Computed values

Crystal; Space group; Case; Method; Remark; Result; observed
211 MAX phase AlCTi2; -; -; PET-OMat-S (machine-learned potential); -; formation energy per atom -0.74 eV per atom; -
L12 TiIr3; Pm-3m; +2% biaxial strain in the (001) plane, other dimensions held; LDA; without LO-TO splitting; highest optical phonon frequency at Γ 196 cm^-1; -
orthorhombic Ag2LaLuO2; #74; -; optB88-vdW; -; formation energy per atom -2.15 eV per atom; -
hexagonal NW2; #194; +1.5% (10-10) biaxial strain; PET-MAD-S 1.6 (machine-learned potential); without LO-TO splitting; highest optical phonon frequency at Γ 516 cm^-1; -
tetragonal CuLaN; #129; -; optPBE-vdW; -; frequency of the lowest Γ-point optical mode (negative values denote imaginary frequencies) 40.58 cm^-1; -
BaZnGe; P63/mmc; +2.4% biaxial strain in the (0001) plane; HSEsol; -; average volume per atom 27.8 Å3/atom; unstrained BaZnGe (P63/mmc): volume 27.68 Å³/atom (diffraction)
trigonal C2Si2TiW3; #156; -; PBEsol; -; "frequency of the lowest Γ-point optical mode (negative values denote imaginary frequencies) 77.45 cm^-1; ab-plane electron-phonon resistivity at 300 K 50.17 uOhm cm; phonon-limited electrical resistivity ρ_c at 300 K 81.35 uOhm cm; electron-phonon coupling parameter 1.162; electron mean free path at 300 K 2.423 nm"; -
rhombohedral AlAs4In4Sb; #160; -; PBEsol; -; average volume per atom 28.3 Å3/atom; -
tetragonal CuInPd2; #139; -; PET-OMat-S (machine-learned potential); -; "elastic tensor component C44 65.42 GPa; VRH Poisson's ratio 0.347; longitudinal acoustic velocity (polycrystalline average) 4.362 km/s; polycrystalline transverse sound velocity 2.114 km/s; Debye temperature (elastic) 282.5 K"; -
tetragonal GeS4Si; #82; -; optB88-vdW; doubtful: it relaxed to a cell whose proportions differ from the given one's by over 8%; average electron effective mass 0.59 m0; -
tetragonal CuRh2; #139; in the Au2Cu lattice; PBEsol+DMFT; -; "largest screened d-shell local moment in the paramagnetic phase 0.266 Bohr magnetons; maximum instantaneous local moment of a d shell 1.324 Bohr magnetons; quasi-particle mass in units of the bare band mass 1.326"; -
C; Fd-3m; +1.5% biaxial strain in the (110) plane; rSCAN; -; computed bandgap energy 4.11 eV; unstrained C (diamond, Fd-3m): band gap 5.5 eV
monoclinic Cd3MgSSeTe2; #6; -; PBEsol; -; average electron effective mass 0.09 m0; -
monoclinic Se4TiZr; #10; +1.5% (100) biaxial strain; HSE06+D3(BJ); doubtful; computed minimum direct band gap 0.360 eV; -
Hf2Ge2SeS; P4mm; -; LDA; -; ΔH_mix relative to HfGeSe (P4/nmm) and HfGeS (P4/nmm) 12.96 meV atom⁻¹; -
Sr4Li3AgAs4; Imm2; -; r²SCAN; -; "reciprocal of the direction-averaged inverse hole effective mass 0.266 m0; VRH shear modulus G 35.79 GPa; E_VRH 85.26 GPa; max. Γ phonon freq. (computed cell) 412.7 cm^-1; VRH Poisson's ratio 0.191; longitudinal acoustic velocity (polycrystalline average) 4.573 km/s"; -